Calculated properties

Q: What does HSEsol give for K2SnBr3I3 (Fmm2)?
A: The calculated minimum direct band gap is 1.197 eV.

Task: estimate the PBEsol result for NiAs-type BaO (-2.4% uniaxial strain along [1-100]).
Answer: strain energy 2.805 meV atom⁻¹ and uniaxial stress (tension positive) -1.746 GPa

Experimentally, Zr0.5Ti0.5O2 (alloy, Pbcn) has a highest zone-centre phonon of 799 cm⁻¹ (Raman spectroscopy).
Task: estimate the PET-OMAD-S (machine-learned potential) result for ordered Zr0.5Ti0.5O2 (#65) (remark: without LO-TO splitting).
Answer: ω_max(Γ) 772 cm^-1

Task: estimate the LDA result for Nb2TaN3 (#187).
Answer: length of lattice vector a 2.908 Å, length of lattice vector c 8.509 Å, volumetric mass density 10.90 g/cc and avg. NN distance rNN 2.195 Å

Q: What does PET-MAD-S 1.6 (machine-learned potential) give for LaNaSeTe (#160) (remark: without LO-TO splitting)?
A: The ω_max(Γ) is 163 cm^-1.

Q: What does r2SCAN give for V4CrN5 (I4/m) (on the lattice of Ti4CrN5)?
A: The avg. NN distance rNN is 2.057 Å and the average distance from the V site to its 6 nearest neighbors is 2.119 Å.

Q: What does PBEsol give for GaTlPAs (#25)?
A: The lowest q = 0 optical phonon frequency ν_opt (minus sign if imaginary) is 48.21 cm^-1.

Task: estimate the r2SCAN result for BiLi3S3 (#161).
Answer: calculated energy band gap 3.02 eV

Q: What does PBEsol give for Fe3GaO6 (#146) (remark: doubtful)?
A: The electron effective mass m* is 3.60 m₀.

Q: What does PET-OMAD-S (machine-learned potential) give for CaMg2Bi2 (P-3m1) (+1% biaxial strain in the (0001) plane, other dimensions held)?
A: The lowest q = 0 optical phonon frequency ν_opt (minus sign if imaginary) is 56.04 cm^-1.

Task: estimate the r2SCAN result for ZrIn2PbO6 (#155).
Answer: calculated energy band gap 2.28 eV

Q: What does PBE give for In2CuSe3Br (#1)?
A: The electron effective mass m* is 0.16 m₀.

Task: estimate the GFN1-xTB (tight binding) result for Si5GeN8 (Pm) (+2.4% uniaxial strain along [010]).
Answer: electron effective mass m* 0.86 m₀

Q: What does vdW-DF-cx give for YBr (P-3m1) (remark: without LO-TO splitting)?
A: The ω_max(Γ) is 229 cm^-1.

Task: estimate the PBE result for TaBiCd2O6 (#148).
Answer: cell volume per atom 14.2 Å3/atom

Experimentally, unstrained GaP (F-43m) has a volume of 20.24 Å³/atom (diffraction).
Task: estimate the SevenNet-0 (machine-learned potential) result for hexagonal GaP (+0.8% biaxial strain in the (10-10) plane).
Answer: cell volume per atom 21.1 Å3/atom

When Ti (P63/mmc) is measured, the volume is 17.66 Å³/atom (diffraction).
Q: What does LDA give for alpha-Ti (P63/mmc)?
A: The cell volume per atom is 16.1 Å3/atom.

As measured, Se (P3121) has a volume of 27.10 Å³/atom (diffraction).
Q: What does PBE+D3 give for Se (P3121)?
A: The cell volume per atom is 25.7 Å3/atom.

Task: estimate the SevenNet-0+D3(BJ) (machine-learned potential) result for Ga4P2AsSb (#25) (+2% biaxial strain in the (100) plane).
Answer: cell volume per atom 22.9 Å3/atom

Task: estimate the HSE06@PBE result for TaGaBa2O6 (#225).
Answer: calculated energy band gap 5.80 eV

As measured, Mo0.5W0.5S2 (alloy, P63/mmc) at ambient pressure has a smallest direct gap of 1.86 eV (300 K, A exciton transition energy, exciton binding not added).
Task: estimate the HSE06 result for WMoS4 (P-6m2) (at 1.5 GPa).
Answer: calculated minimum direct band gap 2.058 eV

Task: estimate the mBJ result for MnCdSe2 (#6) (+1% biaxial strain in the (100) plane).
Answer: calculated energy band gap 2.12 eV

Q: What does SevenNet-0 (machine-learned potential) give for ordered Sn0.25Ge0.75S (#65)?
A: The K0 is 56 GPa.

As measured, In3Mg (Pm-3m) has a = 4.6 Å (L1_2 (AuCu3 type)).
Task: estimate the LDA result for In3Mg (#221).
Answer: volumetric mass density 6.674 g/cc, avg. NN distance rNN 3.189 Å, length of lattice vector a 4.510 Å and average distance from the Mg site to its 12 nearest neighbors 3.189 Å

Q: What does PET-MAD-S 1.6 (machine-learned potential) give for Al2Mo (#139) (remark: without LO-TO splitting)?
A: The ω_max(Γ) is 328 cm^-1.

Q: What does r2SCAN+rVV10 give for GeSb2Te4 (#160)?
A: The ΔE relative to I-4m2 is -103.5 meV atom⁻¹.

Q: What does LDA give for ReWS2Se2 (#156) (remark: doubtful: it includes the strain energy of another functional's geometry)?
A: The formation energy per atom is -0.61 eV/atom.

Task: estimate the GW (G₀W₀@LDA) result for MoWS3Se (#156) (at 3 GPa) (remark: doubtful).
Answer: calculated energy band gap 1.14 eV

Task: estimate the PBEsol result for Co6TiGe6 (#191) (-3.6% biaxial strain in the (11-20) plane).
Answer: cell volume per atom 12.0 Å3/atom

Q: What does PET-MAD-S 1.6 (machine-learned potential) give for ordered Zr0.5Ti0.5Si (#65) (remark: without LO-TO splitting)?
A: The ω_max(Γ) is 341 cm^-1.

Task: estimate the PBE result for Zn5MgO6 (#164) (-3% uniaxial strain along [11-20], other dimensions held).
Answer: harmonic average of the effective mass of holes over crystal directions 1.065 m₀, strain energy 8.484 meV atom⁻¹ and uniaxial stress (tension positive) -8.907 GPa

Task: estimate the SevenNet-l3i5 (machine-learned potential) result for gamma-TiH (#131).
Answer: formation energy per atom -0.37 eV/atom